rhombohedral Br₅Cl₃K₈ in R-3m, No. 166
functional: r²SCAN + spin-orbit coupling
VB spin splitting: 0.00 meV
α (VB spin splitting): 0.00 eV Å
conduction band spin-splitting energy: 0.00 meV
spin-splitting coefficient αCB: 0.00 eV Å

tetragonal CoRhTi₄ in P4/mmm, No. 123
functional: DFT (r2SCAN)
V/N: 15 Å³ per atom

Mn2Co2NiRhAl2 in P-4m2
functional: DFT (r2SCAN)
μ_0M_s: 1.09 T
DOS spin polarization at EF: 56 %

Fe3TiO6 in P1
functional: hybrid DFT (HSE06)
calculated min. direct gap: 1.52 eV

sulvanite-type copper tantalum telluride
functional: r²SCAN+rVV10 shifted to the HSE06 gap
refractive index n (λ → ∞): 3.05
electronic part of the relative permittivity (εel): 9.29
index of refraction n for 589 nm light: 3.67
photon energy at which the direct absorption coefficient reaches 1 μm⁻¹: 2.28 eV
calculated blueshift of the absorption onset from the bandgap: 0.55 eV
photon energy at which the direct absorption coefficient reaches 10 μm⁻¹: 2.52 eV

monoclinic Au₂Bi₆NiPd in P2₁/c, No. 14
functional: r²SCAN+rVV10
density of states at the Fermi level with spin-orbit coupling: 0.49 per eV per atom

tetragonal GeTe₃Y₄ in I4/mmm, No. 139
functional: r²SCAN+rVV10
unscreened Drude plasma energy: 4.06 eV
unscreened plasma energy (minimum over polarisation directions): 3.23 eV
lowest plasmon energy ħω_pl: 15.82 eV
αs (opaque sample): 59 %
daylight transmittance of a 10 nm film: 49 %
hyperbolic bandwidth: 0.00 eV

hexagonal AlB₈Nb₃ in P6/mmm, No. 191
functional: DFT (r2SCAN)
absorption cross section per particle volume (C_abs/V) for a small sphere immersed in water, 400 to 700 nm: 15 μm²/μm³
absorption cross section per particle volume (C_abs/V) for a small sphere immersed in water, 700 to 1350 nm: 4.5 μm²/μm³

BaCo6S8 in R-3
functional: DFT (r2SCAN)
ΔHf: -0.6 eV per atom

tetragonal MgScSn₂ in I4/mmm, No. 139
functional: DFT (r2SCAN)
density of states at the Fermi level with spin-orbit coupling: 0.58 per eV per atom

monoclinic Mg(ClO₃)₂·6H₂O in P2₁/c, No. 14
functional: r²SCAN + spin-orbit coupling
r2SCAN band gap with spin-orbit coupling: 6.24 eV

monoclinic Cl₈Li₂MnU in P2/m, No. 10
functional: hybrid DFT (HSE06)
calculated energy gap: 3.1 eV

ScFe2C2 in Fddd
functional: DFT (r2SCAN)
μ_Fe: 0.22 μ_B

Ba4Se3S in Cmmm
functional: r²SCAN + spin-orbit coupling
VB spin splitting: 0.00 meV
α (VB spin splitting): 0.00 eV Å
conduction band spin-splitting energy: 0.00 meV
spin-splitting coefficient αCB: 0.00 eV Å

monoclinic Cl₈Rb₂Sn₃ in C2/m, No. 12
functional: r²SCAN+rVV10
electron effective mass: 0.88 m_e

monoclinic C₅ClN₅S₃ in P2₁/c, No. 14
functional: r²SCAN+rVV10
V/N: 16 Å³ per atom
experimental value: volume = 16.60 Å³/atom (293 K, diffraction)

tetragonal NbSb₂SiTi₄ in I4/mcm, No. 140
functional: DFT (r2SCAN)
average atomic basin volume of titanium from Bader analysis: 11.9 Å^3
average atomic basin volume of niobium from Bader analysis: 17.7 Å^3
average atomic basin volume of silicon from Bader analysis: 20.5 Å^3
average atomic basin volume of antimony from Bader analysis: 27.1 Å^3

cubic AsBiPt in P2₁3, No. 198
functional: DFT (r2SCAN)
interband ε2 at 3 eV: 24
interband ε2 at 5 eV: 7.5

orthorhombic Cu₂In₅Y in Immm, No. 71
functional: DFT (r2SCAN)
unscreened Drude plasma energy: 4.91 eV
unscreened plasma energy (minimum over polarisation directions): 4.13 eV
lowest plasmon energy ħω_pl: 12.00 eV
−Re(ε)/Im(ε) at a wavelength of 633 nm: 0.41
αs (opaque sample): 29 %
daylight transmittance of a 10 nm film: 13 %

tetragonal P₂Pt₂Sr in P4/nmm, No. 129
functional: DFT (r2SCAN)
lightness (L*): 74
redness (a*): 2
b* (CIELAB color): 12
C*ab: 12

Li10PbSi2O10 in C2/m
functional: hybrid DFT (HSE06)
calculated energy gap: 4.0 eV

BaRh12B6 in R-3m
functional: DFT (r2SCAN)
nearest-neighbour Rh–B distance: 2.21 Å
nearest-neighbour Ba–Rh distance: 3.36 Å

tetragonal CaMg₆O₈V in P4/mmm, No. 123
functional: r²SCAN+U
valence-band separation Ev1 − Ev2 within the VBM spin channel: 0.15 eV

monoclinic LiO₆Sr₂Tc in P2₁/c, No. 14
functional: DFT (r2SCAN)
distance to the convex hull: 0.0 meV/atom
E_coh: 5.24 eV per atom
ρ_calc: 5.17 g cm⁻³

Nb3Be2 in P4/mbm
functional: DFT (r2SCAN)
shear modulus: 78.0 GPa
modulus of elasticity: 203 GPa
ν: 0.30
ρ_calc: 6.92 g cm⁻³
K: 170 GPa
elastic anisotropy (universal index): 0.06

monoclinic palladium sesquioxide in C2/m, No. 12
functional: hybrid DFT (HSE06)
calculated min. direct gap: 0.67 eV

monoclinic In₅Pd₂Y₄ in P2/m, No. 10
functional: DFT (r2SCAN)
Re(ε) at 633 nm: -3.7
imaginary part of the dielectric function at 633 nm: 15

monoclinic Ga₄In₅ in C2/m, No. 12
functional: DFT (r2SCAN)
hyperbolic bandwidth: 0.00 eV
mean ε2 over 800–2500 nm (interband only, no Drude term): 99

tetragonal Hf₄Ir₃Rh in I4/mmm, No. 139
functional: DFT (r2SCAN)
calculated energy gap: 0.0 eV

Sr2AuGe2Si in Fmmm
functional: DFT (r2SCAN)
V/N: 24 Å³ per atom

rhombohedral Al₉La₅ in R-3m, No. 166
functional: DFT (r2SCAN)
normalized volume derivative of the magnetic moment, (V/M)(dM/dV): 9.76
K: 65.3 GPa

URuS3 in Pnma
functional: DFT (r2SCAN)
average Bader charge of U: 2.07 e
average Bader charge of Ru: 0.62 e
average Bader charge of S: -0.90 e